G₀W₀@r²SCAN predicts that the sodium strontium bismuth oxide Na3SrBiO5 (C2/m) (against: water) has a computed Eg (G0W0) of 3.55 eV. hybrid DFT (HSE06) predicts that Al4SbAs3 (P-43m) has a computed Eg (direct) of 1.36 eV and a bandgap calculated with spin–orbit coupling (SOC) of 1.21 eV. DFT (r2SCAN) predicts that Cu2ZnSiTe4 (Pmn2_1) has a magnetic moment per atom of 0.0 μB/atom. hybrid DFT (HSE06) predicts that Ca2MgWO6 (R3) has a static εr of 25. Experiment gives Ca2MgWO6 (P21/c) a static permittivity of 18.37 (polycrystal, microwave dielectric measurement). r²SCAN+U predicts that Sr2Cu(AsO4)2 (C2/m) has a mean atomic volume of 15 Å³/atom. DFT (r2SCAN) predicts that a (10-11)-oriented surface of cesium copper telluride CsCuTe (R-3) has a valence band maximum below the vacuum level of 3.1 eV. DFT (r2SCAN) predicts that LiV6Cu7 intermetallic (C2/m) has a mean atomic volume of 13 Å³/atom. DFT (r2SCAN) gives LiAl5O2N4 (P2/m) a ΔEf of -2.0 eV/atom.